{"compound": "powellite (CaMoO4)", "system": "+1% (110) biaxial strain", "method": "r²SCAN", "remark": "without LO-TO splitting", "top optical phonon [cm-1]": 892, "experiment": "unstrained CaMoO4 (I41/a): highest zone-centre phonon 879 cm⁻¹ (spontaneous Raman)"}
{"compound": "Hf2SnS2Se4", "space_group": "P3m1", "method": "rVV10", "remark": "without LO-TO splitting", "top optical phonon [cm-1]": 307}
{"compound": "tetragonal RbLiSe", "space_group": "P4/nmm, tetragonal", "method": "GGA-PBEsol", "energy of formation [eV/atom]": -1.20}
{"compound": "B3P2Sb", "space_group": "Imm2", "system": "+3.6% uniaxial strain along [100], other dimensions held", "method": "DD-RSH-CAM", "calculated band gap [eV]": 1.16}